DFT results

## Nb$_{3}$ScO$_{8}$ (#115)
r2SCAN results
volume: 12.6 Å³/atom

## HfTe5 (Pmmn)
vdW-DF3-opt2 results
volume: 34.5 Å³/atom
experiment: HfTe5 (Cmcm): volume 32.95 Å³/atom (diffraction)

## Pd$_{2}$LiH$_{4}$ (#63)
r2SCAN results
volume: 8.2 Å³/atom

## Th$_{6}$Rb$_{12}$Se$_{19}$ (#1), NSP calculation
r2SCAN+rVV10 results
volume: 34.3 Å³/atom